{"formula": "copper monosulfide", "sg": "Fm-3m", "xc": "PBEsol+DMFT", "maximum dynamically screened moment of a d shell in the paramagnetic state [μB]": 0.023, "maximum instantaneous local moment of a d shell [μB]": 0.532, "quasiparticle mass enhancement": 1.028}
{"formula": "Hf2PTe2", "sg": "C2/m", "xc": "r²SCAN+D3(BJ)", "atomic volume [Å3/atom]": 25}
{"formula": "PbPd5", "sg": "C2/m", "xc": "r2SCAN", "average Pb-site bond length (12 nearest neighbors) [Å]": 2.841}
{"formula": "ReLi2Cl6", "sg": "R-3", "xc": "PBEsol", "maximum spin magnetic moment on a single atom [μB]": 2.319}
{"formula": "Hg2Zn3CdS5Se", "sg": "Cm", "case": "+2.4% (001) biaxial strain", "xc": "r2SCAN", "calculated min. direct gap [eV]": 0.827}
{"formula": "Al2B4N5P", "sg": "R3", "xc": "r2SCAN", "effective mass of electrons [m₀]": 0.97}
{"formula": "Be2MgSeS2", "sg": "Cc", "case": "-1.2% [001] uniaxial strain", "xc": "PBEsol", "energy difference ΔE with respect to the unstrained lattice [meV atom⁻¹]": 0.758, "uniaxial stress σ (positive in tension) [GPa]": -1.146}
{"formula": "PbCaSr2S4", "sg": "P2/m", "xc": "PET-OMAD-S (machine-learned potential)", "lowest q = 0 optical phonon frequency ν_opt (minus sign if imaginary) [cm^-1]": 55.59}
{"formula": "Zn2HgMgSe4", "sg": "P-4m2", "case": "(001) in-plane biaxial strain of -4.5%, no out-of-plane cell relaxation", "xc": "r²SCAN+SOC", "calculated min. direct gap [eV]": 1.335}
{"formula": "HgAu2Cl2Br2", "sg": "C2", "xc": "r2SCAN", "effective mass of electrons [m₀]": 0.43}
{"formula": "sphalerite zinc(II) selenide", "case": "+1% (110) biaxial strain", "xc": "HSE06", "calculated band gap [eV]": 2.3, "measured": "unstrained ZnSe (cubic, F-43m): band gap = 2.8 eV"}
{"formula": "Sc4As3Se", "sg": "Cmmm", "xc": "OFR2", "atomic volume [Å3/atom]": 20}
{"formula": "In2Cd3MgCa6", "sg": "I4mm", "xc": "HSE06", "density of states within about 0.4 eV of the Fermi energy [states/eV per atom]": 0.504}
{"formula": "Bi2ScAlO6", "sg": "R3", "case": "+0.75% biaxial strain in the (0001) plane", "xc": "N12-SX", "calculated band gap [eV]": 4.3}
{"formula": "PtCaBaO3", "sg": "C2/m", "xc": "vdW-DF2", "atomic volume [Å3/atom]": 17}
{"formula": "AlB2-type manganese diboride", "case": "+1.5% [1-100] uniaxial strain", "xc": "MACE-MPA-0 (machine-learned potential)", "atomic volume [Å3/atom]": 7, "measured": "unstrained MnB2 (P6/mmm): volume = 7.93 Å³/atom (diffraction)"}
{"formula": "NaCl-type cadmium selenide", "case": "+2% (001) biaxial strain", "xc": "HSE06", "remark": "doubtful", "calculated band gap [eV]": 0.5, "measured": "unstrained CdSe (hexagonal, P63mc): band gap = 1.8 eV"}
{"formula": "In2Sr4CaBaO2", "sg": "I4/mmm", "case": "+1.12% [001]/[100] shear strain", "xc": "r2SCAN", "density of states within about 0.2 eV of the Fermi energy [states/eV per atom]": 0.729, "energy difference ΔE with respect to the unstrained lattice [meV atom⁻¹]": 0.391, "shear component of the stress tensor [GPa]": 0.399}
{"formula": "aluminum nitride", "sg": "F-43m", "case": "+2.25% [110]/[001] shear strain", "xc": "MEAM (force field)", "energy difference ΔE with respect to the unstrained lattice [meV atom⁻¹]": 1.613, "shear component of the stress tensor [GPa]": 2.212}
{"formula": "AgCs5O2Te", "sg": "P4/mmm", "xc": "GAM", "lowest q = 0 optical phonon frequency ν_opt (minus sign if imaginary) [cm^-1]": -59.82}
{"formula": "TaB", "sg": "Cmcm", "xc": "r2SCAN", "density of states within about 0.2 eV of the Fermi energy [states/eV per atom]": 0.201, "mean Fermi velocity ⟨v_F⟩ [10⁵ m/s]": 6.818, "polycrystalline shear modulus in the Voigt-Reuss-Hill approximation [GPa]": 227.5, "VRH-averaged elastic modulus E [GPa]": 544.9, "polycrystalline Poisson's ratio ν (Hill average)": 0.197, "longitudinal acoustic velocity (polycrystalline average) [km/s]": 6.532}
{"formula": "InTiAl2Sb4", "sg": "I-4", "xc": "PET-OMat-S (machine-learned potential)", "polycrystalline shear modulus in the Voigt-Reuss-Hill approximation [GPa]": 15.64, "VRH-averaged elastic modulus E [GPa]": 42.16, "elastic stiffness coefficient c11 [GPa]": 60.57, "elastic stiffness coefficient c12 [GPa]": 41.06, "elastic stiffness coefficient c13 [GPa]": 37.93, "elastic stiffness coefficient c33 [GPa]": 60.17}
{"formula": "GaLaCaSi", "sg": "Amm2", "xc": "HSE03", "density of states within about 0.2 eV of the Fermi energy [states/eV per atom]": 0.352, "mean Fermi velocity ⟨v_F⟩ [10⁵ m/s]": 3.712}
{"formula": "Mo2NbHf", "sg": "Fm-3m", "xc": "HSE06", "remark": "doubtful: it includes the strain energy of another functional's geometry", "ΔH_f [eV per atom]": 0.0}
{"formula": "Li2SiO3", "sg": "Cmc21", "xc": "PBEsol+D3(BJ)", "calculated min. direct gap [eV]": 5.610}
{"formula": "Hf3ZrC2S2", "sg": "P3m1", "xc": "MACE-MPA-0 (machine-learned potential)", "atomic volume [Å3/atom]": 15}
{"formula": "AuRbS2", "sg": "Pmmm", "xc": "PET-OMat-S (machine-learned potential)", "atomic volume [Å3/atom]": 30}
{"formula": "KBrCl2", "sg": "R-3m", "xc": "mTASK", "effective mass of electrons [m₀]": 2.15}
{"formula": "Ba2V2O7", "sg": "C2/m", "xc": "r²SCAN+D3(BJ)", "total (electronic + ionic) dielectric constant": 9, "measured": "Ba2V2O7 (P-1): static permittivity = 10.1 (polycrystal, microwave dielectric measurement)"}
{"formula": "Al2B2P3As", "sg": "P3m1", "xc": "HSE06", "remark": "without LO-TO splitting", "highest Γ-point phonon frequency [cm^-1]": 749}
{"formula": "Ni2NbMg", "sg": "P4/mmm", "xc": "HSEsol", "lowest q = 0 optical phonon frequency ν_opt (minus sign if imaginary) [cm^-1]": 152.0}
{"formula": "AlRuSr2O6", "sg": "Fm-3m", "xc": "r2SCAN", "remark": "not the ground state", "lowest q = 0 optical phonon frequency ν_opt (minus sign if imaginary) [cm^-1]": 14.41}